We ran DFT (r2SCAN) on AuLaBa2O6 (space group Fm-3m) and found that its volume per atom is 15.9 A^3/atom.
We ran BEEF-vdW on Ga2InN2Sb (space group Imm2) and found that its volume per atom is 19.9 A^3/atom.
When BaSrHgP2 (space group Cmc21) is calculated with DFT (PBEsol), the volume per atom is 27.4 A^3/atom.
We ran hybrid DFT (HSE06) on HfCaNa2Te4 (space group P2/m) (-0.8% biaxial strain parallel to (001)) and found that its volume per atom is 30.3 A^3/atom.
We ran hybrid DFT (HSE06) on MoHfN (space group P4/nmm) and found that its volume per atom is 13.0 A^3/atom.
We ran PET-OMat-S (machine-learned potential) on AlZnSbS (space group R3m) and found that its volume per atom is 25.4 A^3/atom.
When Cu5Au3 (space group Cmmm) (under an applied pressure of 12 GPa) is calculated with r²SCAN+SOC, the volume per atom is 12.9 A^3/atom.
We ran HSEsol on Cr3Si (space group Pm-3n) and found that its volume per atom is 10.8 A^3/atom. As measured, Cr3Si (Pm-3n) has a volume of 11.81 Å³/atom (diffraction).
When SnLi2MgSSe3 (space group Cm) is calculated with hybrid DFT (HSE06), the volume per atom is 24.6 A^3/atom.
We ran DFT (r2SCAN) on Al2Tl2TeSe3 (space group P3m1) and found that its volume per atom is 25.3 A^3/atom.
When AlBN2 (space group R3m) (+1% biaxial strain parallel to (0001)) is calculated with SOGGA11, the volume per atom is 8.2 A^3/atom.
When PtGe2 (space group Pnnm) is calculated with HSE12, the volume per atom is 17.4 A^3/atom. When it is measured, the volume is 17.39 Å³/atom (diffraction).
When Ru2LaGe2 (space group I4/mmm) is calculated with DFT (LDA), the volume per atom is 18.1 A^3/atom.
We ran PET-MAD-S 1.6 (machine-learned potential) on Au2B (space group Pnnm) (remark: doubtful: it relaxed to a cell whose proportions differ from the given one's by over 8%) and found that its volume per atom is 15.4 A^3/atom.
When Ca4PBiBr2 (space group P2/m) is calculated with r²SCAN+D3(BJ)-ATM, the volume per atom is 29.5 A^3/atom.
When HgCl3 (space group C2) is calculated with DFT (PBEsol) (remark: doubtful), the volume per atom is 31.4 A^3/atom.